Computed values

According to PBEsol, the (100) surface plane of ordered Ga0.5Al0.5N (P-4m2, No. 115) (slab thickness = 4.7 Å) has an E_vac − E_VBM of 5.39 eV.
According to r2SCAN, the (100) surface of Cs2SnBrCl5 (I4mm) (11.1 Å film) has an E_vac − E_VBM of 7.33 eV.
At the revTPSS level, the (110) surface plane of NaSi2N3 (Cmc2_1, No. 36) (slab thickness = 9.5 Å) shows an E_vac − E_VBM of 4.44 eV.
At the HSE06@PBE level, a 2D slab of α-GeSe (Pnma, No. 62) (3 layers thick) shows an E_vac − E_VBM of 4.81 eV. Experiment gives GeSe (orthorhombic (GeS-type, Pnma)) an ionisation energy of 5.47 eV (photoemission).
At the PBE level, the (11-20) surface plane of ordered Mg0.75Zn0.25O (R-3m, No. 166) (slab thickness = 6.0 Å) shows an E_vac − E_VBM of 4.89 eV.
According to PBEsol, the (10-10) surface of wurtzite ZnTe (P63mc) (3.7 Å film) has an E_vac − E_VBM of 5.38 eV. In experiments on ZnTe (cubic), the ionisation energy is 5.76 eV (298 K, photoelectric threshold).
According to r2SCAN, a 2D slab of Sc4Sb4SeS5Te6 (remark: doubtful) has an E_vac − E_VBM of 5.68 eV.
At the RPBE level, the (11-20) surface plane of ferroelectric LiTaO3 (slab thickness = 5.1 Å) shows an E_vac − E_VBM of 6.14 eV.
At the HSE06@PBE level, a 2D slab of ordered GaTe0.5Se0.5 (P3m1, No. 156) (2 layers thick) (remark: doubtful) shows an E_vac − E_VBM of 5.20 eV.
At the LDA level, the (11-20) surface plane of BeZnO2 (P3m1, No. 156) (slab thickness = 5.9 Å) shows an E_vac − E_VBM of 6.51 eV.
At the r2SCAN+D3(BJ) level, a sheet of Mo2S3Se (Pm) (1 layer) (remark: doubtful) shows an E_vac − E_VBM of 5.76 eV.
At the LDA level, the (10-10) surface plane of wurtzite CdTe (slab thickness = 7.9 Å) shows an E_vac − E_VBM of 5.46 eV. In experiments on CdTe (F-43m), the ionisation energy is 5.78 eV.